Calculated properties

VW3Se8 (Pmm2)
functional: r2SCAN+D3(BJ)
average volume per atom: 20.3 Å^3/atom

HfCuGa2 (Cmcm)
functional: LDA
average volume per atom: 15.0 Å^3/atom

hexagonal diamond Si (P63/mmc)
functional: HSE06
computed bandgap: 1.01 eV
lab value: band gap = 1.2 eV (4-layer polytype, optical transmission)

C4H8N10O8 (P-1), (010) biaxial strain, ε = +0.8%
functional: rVV10
average volume per atom: 9.7 Å^3/atom
lab value: unstrained C4H8N10O8 (P-1): volume = 9.79 Å³/atom (296 K, diffraction)

B2 LaIn
functional: r2SCAN
density of states N(E) averaged over approximately EF ± 0.2 eV: 0.463 states/eV per atom
average electron speed at the Fermi level: 4.123 10⁵ m/s

C4H20Cl6Ir2O6 (P-1), -3% uniaxial strain along [100]
functional: HSE12
computed minimum direct energy gap: 4.279 eV

A15 Mo3Sn
functional: HSE06
computed bandgap: 0.00 eV

Ba5N2SeS (Cm), lattice fixed to that of Sr5N2SeS
functional: RS-DDH
computed bandgap: 1.39 eV